DFT results

| compound | space group | system | theory | remark | result | experiment |
|---|---|---|---|---|---|---|
| SnB2MoO6 | R-3 | - | r2SCAN | - | density of states N(E) averaged over approximately EF ± 0.2 eV 0.279 states/eV per atom; spin polarisation of the electronic states near the Fermi level 100 %; largest atomic spin magnetic moment 1.795 μB | - |
| InGaSb2 (indium gallium antimonide) | R-3m | - | LAK | - | density of states N(E) averaged over approximately EF ± 0.2 eV 0.607 states/eV per atom; average electron speed at the Fermi level 8.472 10⁵ m/s | - |
| Cd2LaAuTe4 (cadmium lanthanum gold telluride) | P2/m | - | AM05 | - | density of states N(E) averaged over approximately EF ± 0.2 eV 0.229 states/eV per atom | - |
| Cr-Ni-Al compound CrNi6Al | P4/mmm | keeping the CrNi6Sn lattice | PBEsol+SOC | - | density of states N(E) averaged over approximately EF ± 0.2 eV 1.052 states/eV per atom; largest absolute orbital contribution to an atom's magnetic moment 0.016 μB | - |
| W-Cu compound WCu5 | Amm2 | under biaxial strain of -4.5% in the (100) plane, other dimensions fixed | PBEsol | - | density of states N(E) averaged over approximately EF ± 0.2 eV 0.501 states/eV per atom; strain energy 83.87 meV atom⁻¹; direction-averaged in-plane stress σip (positive for tension) -27.41 GPa | - |
| Ga4NAs3 | Cm | - | MS0 | - | density of states N(E) averaged over approximately EF ± 0.2 eV 0.034 states/eV per atom | - |
| Ta-Ir-Ga compound TaIr3Ga2 | P4/mmm | external pressure of 5 GPa | LDA (VWN) | - | density of states N(E) averaged over approximately EF ± 0.2 eV 0.275 states/eV per atom | - |
| Ni-Cu compound Ni7Cu2 | P-31m | - | HSE06 | doubtful: the cell isn't fully relaxed | density of states N(E) averaged over approximately EF ± 0.2 eV 0.350 states/eV per atom; spin polarisation of the electronic states near the Fermi level -28.33 %; largest atomic spin magnetic moment 1.004 μB | - |
| Sc-Pd-Cd compound ScPd2Cd | Fm-3m | - | PBEsol | - | density of states N(E) averaged over approximately EF ± 0.2 eV 0.577 states/eV per atom; average electron speed at the Fermi level 6.256 10⁵ m/s; Voigt–Reuss–Hill shear modulus 20.60 GPa; E_Hill 58.76 GPa; elastic stiffness coefficient c11 133.8 GPa; elastic stiffness coefficient c12 131.8 GPa | - |
| rocksalt YSe | - | uniaxial strain ε = +0.8% along [001] | M06-SX | - | density of states N(E) averaged over approximately EF ± 0.2 eV 0.401 states/eV per atom; average electron speed at the Fermi level 10.55 10⁵ m/s; strain energy 0.826 meV atom⁻¹; uniaxial stress (tension positive) 1.500 GPa | - |
| LuN2 | Fm-3m | on the lattice of NpN2 | r2SCAN | - | density of states N(E) averaged over approximately EF ± 0.2 eV 1.194 states/eV per atom; average electron speed at the Fermi level 3.677 10⁵ m/s; elastic stiffness coefficient c12 316.3 GPa; elastic stiffness coefficient c44 55.61 GPa | - |
| Ag-Cu-Al compound Ag2CuAl2 | I4mm | - | vdW-DF-C09 | - | density of states N(E) averaged over approximately EF ± 0.2 eV 0.298 states/eV per atom | - |
| GdNi2P2 | I4/mmm | -1.6% uniaxial strain along [100] | PBEsol+SOC | - | density of states N(E) averaged over approximately EF ± 0.2 eV 0.336 states/eV per atom; largest atomic spin magnetic moment 6.705 μB; largest absolute orbital contribution to an atom's magnetic moment 0.055 μB | - |
| Ca-La-Ir-Zn compound CaLaIrZn | Amm2 | uniaxial [001] strain of -2.25%, laterally clamped | HSE06 | - | density of states N(E) averaged over approximately EF ± 0.2 eV 0.508 states/eV per atom; average electron speed at the Fermi level 4.297 10⁵ m/s; strain energy 3.194 meV atom⁻¹; uniaxial stress (tension positive) -1.872 GPa | - |
| Cr-Rh-Au compound CrRhAu | P4/nmm | - | r2SCAN | not the ground state; doubtful | density of states N(E) averaged over approximately EF ± 0.2 eV 1.041 states/eV per atom | - |
| Ge3Si3C2 | Pm | +1% biaxial strain in the (001) plane | PBEsol | - | density of states N(E) averaged over approximately EF ± 0.2 eV 0.196 states/eV per atom; strain energy 1.596 meV atom⁻¹; direction-averaged in-plane stress σip (positive for tension) 1.720 GPa | - |
| Nb-Mn-Al compound Nb6MnAl | Pm-3 | - | rMS-RPBEl | - | density of states N(E) averaged over approximately EF ± 0.2 eV 0.660 states/eV per atom | - |
| GeSb | R3m | - | optB88-vdW | - | density of states N(E) averaged over approximately EF ± 0.2 eV 0.116 states/eV per atom | - |
| Hf2Ti2NbN5 (hafnium titanium niobium nitride) | R-3m | ε_biax = +1.2% in the (0001) plane | GAM | - | density of states N(E) averaged over approximately EF ± 0.2 eV 0.386 states/eV per atom | - |
| V-Co-Ni compound V2CoNi3 | P4/mmm | - | HSE06 | doubtful: the cell isn't fully relaxed | density of states N(E) averaged over approximately EF ± 0.2 eV 0.502 states/eV per atom; spin polarisation of the electronic states near the Fermi level -3.30 %; largest atomic spin magnetic moment 2.194 μB | - |
| Au-Pb compound AuPb | P21/m | - | WC | - | density of states N(E) averaged over approximately EF ± 0.2 eV 0.411 states/eV per atom; average electron speed at the Fermi level 9.679 10⁵ m/s | - |
| ScRhGe (scandium rhodium germanide) | P-62m | uniaxial [11-20] strain of +1.6%, laterally clamped | HSE06 | - | density of states N(E) averaged over approximately EF ± 0.2 eV 0.255 states/eV per atom; strain energy 3.475 meV atom⁻¹; uniaxial stress (tension positive) 4.184 GPa | - |
| Sr2Cu2SiGe3 | Amm2 | - | OFR2 | - | density of states N(E) averaged over approximately EF ± 0.2 eV 0.337 states/eV per atom | - |
| TaPd6Sb | P4/mmm | - | optB86b-vdW | - | density of states N(E) averaged over approximately EF ± 0.2 eV 0.587 states/eV per atom | - |
| Ni-Pt compound NiPt | Amm2 | uniaxial strain ε = +1% along [001] | PBEsol+SOC | - | density of states N(E) averaged over approximately EF ± 0.2 eV 1.728 states/eV per atom; largest atomic spin magnetic moment 0.753 μB; largest absolute orbital contribution to an atom's magnetic moment 0.105 μB | unstrained Ni0.5Pt0.5 (alloy, Fm-3m): ordered moment 0.28 μB (for Ni, magnetic diffuse neutron scattering) |
| Mg-Rh-Co-Au compound Mg4Rh2CoAu | R-3m | - | mBEEF | - | density of states N(E) averaged over approximately EF ± 0.2 eV 0.321 states/eV per atom; spin polarisation of the electronic states near the Fermi level -24.63 %; largest atomic spin magnetic moment 1.543 μB | - |
| Pd-Sn compound Pd2Sn3 | P63/mmc | ε_biax = -3% in the (10-10) plane | BLYP | - | density of states N(E) averaged over approximately EF ± 0.2 eV 0.336 states/eV per atom | - |
| PtTe | R-3m | +1.5% shear strain between [11-20] and [1-100] | TASK | - | density of states N(E) averaged over approximately EF ± 0.2 eV 0.413 states/eV per atom; average electron speed at the Fermi level 8.857 10⁵ m/s | - |
| CsHfSb (cesium hafnium antimonide) | P4/nmm | - | PBEsol | - | density of states N(E) averaged over approximately EF ± 0.2 eV 1.060 states/eV per atom | - |
| WNi4 | I4/m | - | LDA | - | density of states N(E) averaged over approximately EF ± 0.2 eV 0.920 states/eV per atom | - |
| W-Ta-Ni compound W2Ta3Ni | P4/mmm | - | WC | - | density of states N(E) averaged over approximately EF ± 0.2 eV 0.955 states/eV per atom | - |
| Ta-Ru-Co-Ni compound Ta2Ru4CoNi | P4/mmm | - | r²SCAN+rVV10 | - | density of states N(E) averaged over approximately EF ± 0.2 eV 0.945 states/eV per atom | - |